Experimentally, GaSb (F-43m) has a density of 5.61 g/cm³ (cubic) and a cohesive energy of 587 kJ/mol (heats of formation).
Task: estimate the r²SCAN result for cubic gallium(III) antimonide.
Answer: density 5.52 g/cm³, energy above competing phases -235 meV/atom and cohesive energy 2.93 eV/atom

Q: What does r²SCAN+rVV10 give for In₈MoAs₇S₃₂ (I-4) (remark: the magnetic order is undecided)?
A: The magnetic moment is 0.0 μB per atom.

Task: estimate the r²SCAN result for the (211) surface of NiPt8 (I4/mmm).
Answer: work function 5.2 eV

Task: estimate the r²SCAN result for a neutral O vacancy defect (VO) in 6H-perovskite Ba₃MgRu₂O₉ (oxygen chemical potential at its upper limit).
Answer: formation energy 3.6 eV

Task: estimate the HSE06 result for Lu₂WO₆ (P2/c).
Answer: magnetic moment 0.0 μB per atom

Task: estimate the r²SCAN result for Nb₇Al₉(100) surface (P4/mmm).
Answer: surface energy 2.0 J/m²

Task: estimate the r²SCAN result for Zr₄TiN₅ (I4/m).
Answer: volume 12 Å³ per atom

Task: estimate the r²SCAN+rVV10 result for Mg₂Ga₂Te₂S₃ (P-3m1).
Answer: formation energy -1.0 eV per atom

Task: estimate the r²SCAN+rVV10 result for Pd₅Te₂ (C2/m).
Answer: magnetic moment 0.0 μB per atom

Q: What does RPA, on RPBE's structures give for rock-salt magnesium monosulfide(100) surface (sites: 1)?
A: The adsorption energy of CO in the RPA is -0.26 eV.

Q: What does r²SCAN give for Mn₂FeB₂ (Cmmm)?
A: The shear modulus is 147 GPa and the Young's modulus is 358 GPa.

Task: estimate the r²SCAN result for the (21-31) surface of Co4Ga3Ge (R3).
Answer: adsorption energy of C by r2SCAN 1.982 eV, adsorption energy of CH3 by r2SCAN 0.51 eV and adsorption energy of C less that of CH3 by r2SCAN 1.47 eV

In experiments on Li2GeO3 (Cmc21), the optical gap is 6.0 eV.
Task: estimate the HSE06 result for Li₂GeO₃ (lithium metagermanate) (Cmc2₁).
Answer: calculated least direct gap 5.75 eV and calculated band gap with spin-orbit coupling 5.70 eV

Q: What does r²SCAN give for Sr₂Mn₃O₈ (R-3m)?
A: The shear modulus is 58 GPa and the Young's modulus is 151 GPa.

Task: estimate the r²SCAN+rVV10 result for MgHgTe₂ (I-42d).
Answer: formation energy -0.6 eV per atom

Q: What does r²SCAN give for a dilute Cu solute in Ir7Pt (Fm-3m)?
A: The heat of solution of Cu is 0.08 eV, the heat of solution of Cu at saturation is 0.74 eV, the change of volume by one atom of Cu is -2.0 Å³ and the excess of the heat at saturation over that from the element is 0.66 eV.

Q: What does r²SCAN give for SnNbO4 (Cm)?
A: The formation energy is -2.3 eV per atom.

Q: What does r²SCAN+U give for AlV₃O₉(100) surface (C2/c)?
A: The adsorption energy of H2O on a metal or metalloid ion is -1.41 eV, the adsorption energy of NH3 on a metal or metalloid ion is -1.72 eV and the adsorption energy of H2O on a metal or metalloid ion less that of NH3 is 0.31 eV.

As measured, Ni3(AsO4)2 (Cmce) has a volume of 10.51 Å³/atom (diffraction).
Q: What does r²SCAN+U give for orthorhombic trinickel bis(arsenate)?
A: The volume is 11 Å³ per atom.

Task: estimate the r²SCAN result for the (010) surface of TiGeSi (Cmcm).
Answer: adsorption energy of O by r2SCAN 0.069 eV

Task: estimate the DD-r²SCANH with spin-orbit coupling result for stannite CuZn₂GaS₄.
Answer: calculated band gap 2.9 eV

Task: estimate the r²SCAN result for Ca₇MgF₁₆(331) surface (Fm-3m).
Answer: surface energy 0.6 J/m²

Task: estimate the HSE06 result for GeSiO4 (Cmcm).
Answer: magnetic moment 0.0 μB per atom

Q: What does r²SCAN+rVV10 give for RhCd₂ (P4/mmm)?
A: The density is 8.90 g/cm³, the energy above competing phases is 22 meV/atom, the cohesive energy is 2.99 eV/atom and the states at Fermi level is 0.30 per eV per atom.

Task: estimate the r²SCAN result for the (111) surface of Cr5B3 (I4/mcm) (no spin).
Answer: surface energy 3.8 J/m²

Q: What does r²SCAN+rVV10 give for BaSrZrNbO₆(100) surface (F-43m)?
A: The surface energy is 1.4 J/m².

Task: estimate the r²SCAN result for Nb₄GaB(111) surface (Cmcm).
Answer: surface energy 2.3 J/m²

Task: estimate the PBEsol result for Y₂Sc₃Rh₂(100) surface (C2/m).
Answer: surface energy 1.1 J/m²

Q: What does HSE06 give for SrNiTeO6 (P312)?
A: The calculated band gap is 3.2 eV.

Q: What does r²SCAN+U give for Zr₂MoO₆ (P-1)?
A: The formation energy is -3.2 eV per atom.

Task: estimate the HSE06 with spin-orbit coupling where it matters, at 300 K result for Ag₂SnSe₂S (Cmc2₁).
Answer: density-of-states mass of the holes in HSE06 2.16 mₑ

Q: What does PBEsol give for Mg₂Al₇ (P-31m)?
A: The magnetic moment is 0.0 μB per atom.